DFT results

When unstrained IrNb3 (A15, Pm-3n) is measured, the band gap is 0 eV (a metal, no gap).
Task: estimate the LDA result for A15 IrNb₃ (-2.4% biaxial strain parallel to (111)).
Answer: calculated band-gap energy 0.00 eV

Q: What does rev-vdW-DF2 give for Mo₂SSeTe₂ (space group P3m1, #156)?
A: The bulk modulus B is 46 GPa.

Q: What does PBEsol give for WRu5Si4 (space group P4/mmm) (remark: doubtful)?
A: The DOS within ~0.2 eV of E_F is 0.256 states/eV per atom.

Task: estimate the BLYP result for SnNa₂SeTe (space group P2₁/m, #11) (remark: doubtful).
Answer: hole effective mass (harmonic mean over directions) 0.400 m_0

Q: What does HSE06 give for indium monoantimonide (space group Pmna, #53) (uniaxially strained by +1.5% along [001])?
A: The DOS within ~0.4 eV of E_F is 0.456 states/eV per atom, the energy relative to the unstrained structure is 2.069 meV per atom and the applied uniaxial stress (σ > 0 for tension) is 1.508 GPa.

Task: estimate the LAK result for Ge₂Bi₂Te₅ (space group P1, #1).
Answer: calculated band-gap energy 0.23 eV

Task: estimate the GFN1-xTB (tight binding) result for Mo₂TiS₈ (space group C2/m, #12).
Answer: DOS within ~0.4 eV of E_F 0.756 states/eV per atom

In experiments on LaTaO4 (Cmc21), the volume is 13.72 Å³/atom (diffraction).
Q: What does PBEsol give for lanthanum orthotantalate (space group P4̄m2, #115)?
A: The average volume per atom is 12.3 Å³/atom.

Task: estimate the r2SCAN result for Sc6YGaN8 (space group C2).
Answer: hole effective mass (harmonic mean over directions) 0.381 m_0

Task: estimate the r2SCAN result for wolframite-type indium orthovanadate (remark: doubtful).
Answer: electron effective mass 2.84 m_0

Q: What does MS-PBEl give for Zn₄SrGe₃ (space group P4/mmm, #123)?
A: The average volume per atom is 19.4 Å³/atom.

Q: What does HSE06 give for PtSnS₄ (space group P2/c, #13)?
A: The density is 5.560 g/cm³, the average nearest-neighbor distance is 2.407 angstrom, the lattice parameter a is 7.195 angstrom, the lattice parameter b is 7.201 angstrom, the unit-cell edge length c is 12.34 angstrom and the cell angle beta (conventional cell) is 124.3 degrees.

Q: What does r2SCAN give for YCaSe₂ (space group P6₃/mmc, #194)?
A: The DOS within ~0.2 eV of E_F is 0.384 states/eV per atom, the G_VRH is 37.66 GPa, the E_Hill is 94.57 GPa, the ΔE relative to R3̄m is 54.86 meV per atom, the Poisson's ratio (Voigt–Reuss–Hill average) is 0.256 and the longitudinal sound speed in the polycrystalline material is 4.914 km s⁻¹.

Q: What does HSE06 give for Al₅Ga₂P₇ (space group R3m, #160)?
A: The calculated band-gap energy is 2.23 eV.

Task: estimate the r2SCAN result for NiCo₂Fe₉ (space group P4/mmm, #123).
Answer: isotropic aggregate V_S 3.503 km s⁻¹ and θ_D from elastic constants 514.1 K

Q: What does r2SCAN give for magnesium boronitride (space group P4/mmm, #123) (+1.5% biaxial strain parallel to (100))?
A: The lowest Γ-point phonon frequency excluding acoustic modes (imaginary reported as negative) is 149.8 cm⁻¹.

Experiment gives Bi2GdO4Cl (P4/mmm) a band gap of 2.34 eV (powder, diffuse reflectance).
Q: What does HSE06 give for Bi₂GdO₄Cl (space group P4/mmm, #123)?
A: The calculated band-gap energy is 2.36 eV.

Task: estimate the GLLB-SC result for ditantalum pentoxide (space group P1̄, #2) (lattice fixed to that of V₂O₅).
Answer: electron effective mass 1.24 m_0

Task: estimate the r²SCAN-L result for In₃Ga₅N₅As₃ (space group Pm, #6).
Answer: calculated band-gap energy 0.00 eV

Task: estimate the r²SCAN-L result for In₂AlN₂P (space group P3m1, #156).
Answer: average volume per atom 16.7 Å³/atom

Q: What does B3PW91 give for La2GeCl2 (space group R-3m)?
A: The calculated band-gap energy is 1.25 eV.

Task: estimate the GAM result for ZnMn₃La₂Si₄ (space group P4̄m2, #115) (nonmagnetic calculation).
Answer: DOS within ~0.2 eV of E_F 1.217 states/eV per atom

Q: What does r2SCAN give for EuAgTeF (space group P4/nmm) (remark: doubtful)?
A: The hole effective mass (harmonic mean over directions) is 3.902 m_0.

Task: estimate the PET-MAD-S 1.6 (machine-learned potential) result for Mo₃Nb₅ (space group P4/mmm, #123) (uniaxially strained by -1.6% along [001]).
Answer: average volume per atom 17.1 Å³/atom